Calculated properties

| Compound | Symmetry | Case | measured | Method | Calculated band gap [eV] |
|---|---|---|---|---|---|
| Ba1 Ca2 I6 | #166 | - | - | HSE06 | 3.9 |
| La1 Li1 Te2 | #164 | - | - | HSE12 | 2.0 |
| Al4 Ir1 Rh1 | #12 | - | - | optB88-vdW | 0.0 |
| cubic perovskite BaSiO3 | Pm-3m | - | - | HSE06 | 3.3 |
| Cd1 Ge1 O4 Sn1 Zn1 | #6 | - | - | r²SCAN | 1.1 |
| Ge1 O10 Si3 Sr2 | #2 | using the Ca₂Si₃GeO₁₀ cell parameters | - | vdW-DF-cx | 4.5 |
| F6 Sn1 Sr1 | #149 | +1.8% shear deformation between [11-20] and [1-100] | - | r2SCANh | 7.7 |
| C1 Mg1 O3 | #150 | -1% strain applied along the [0001] axis | - | B1WC | 6.6 |
| As1 Pb1 Sb1 Zn1 | #9 | - | - | SG4 | 0.0 |
| Ca1 Ge1 O1 Sr2 | #123 | - | - | PBEsol | 0.0 |
| B2 Ga3 P3 Sb2 | #160 | (0001) plane strained biaxially by +1% | - | rSCAN | 0.0 |
| Ba1 Cu1 Sn3 | #107 | (100) in-plane biaxial strain of +1%, no out-of-plane cell relaxation | - | optB88-vdW | 0.0 |
| Al1 H2 N1 | #156 | - | - | DD-RSH-CAM | 7.2 |
| half-Heusler TaRhSn | - | (001) in-plane biaxial strain of +4.5%, no out-of-plane cell relaxation | - | PBE0 | 2.0 |
| Al4 Y1 Zr5 | #123 | - | - | BEEF-vdW | 0.0 |
| Hf1 Se1 Te1 | #12 | - | - | N12 | 0.0 |
| Se1 Ti2 | #194 | (0001) plane strained biaxially by -3.6% | - | PBEsol | 0.0 |
| Cd2 Mg3 | #12 | - | - | r²SCAN | 0.0 |
| Ruddlesden–Popper Cs₃Cd₂Cl₇ | - | - | Cs3Cd2Cl7 (Ruddlesden-Popper n=2, I4/mmm): optical gap = 4.7 eV (nanostructure, diffuse reflectance UV-vis) | LC-ωPBE | 9.0 |
| Si1 Ta2 | #140 | (110) plane strained biaxially by -2.4% | unstrained Si1 Ta2 (I4/mcm): band gap = 0 eV (metallic, no gap) | HSE06 | 0.0 |
| Hf2 La1 Zn1 | #123 | - | - | PBEsol | 0.0 |
| Co2 Cu1 Ti2 | #71 | - | - | HSE06 | 0.0 |
| Fe1 S1 | #194 | - | Fe1 S1 (hexagonal troilite, P-62c): band gap = 0.04 eV | r²SCAN | 0.0 |
| monoclinic BaBiO₃ | #12 | (001) plane strained biaxially by -2% | - | HSE12s | 1.1 |
| Ba1 Mg1 Sc2 | #225 | - | - | HSE06 | 0.0 |
| C4 Mo1 Si3 | #8 | - | - | GFN1-xTB (tight binding) | 0.0 |
| Ni1 Rh1 Sb1 | #129 | - | - | HSEsol | 0.0 |
| Al1 Ba1 Bi2 Li1 | #119 | - | - | r2SCAN+D3(BJ) | 0.2 |
| Al3 In3 N5 Sb1 | #8 | - | - | HSE06 | 0.0 |
| Ge5 Pb3 | #25 | - | - | HSE06 | 0.0 |
| As1 Mg2 P7 | #1 | (001) plane strained biaxially by -2% | - | HSE06 | 1.0 |
| Ag1 Au1 Ga4 In2 La2 | #5 | (001) plane strained biaxially by +1.6% | - | HSEsol+SOC | 0.0 |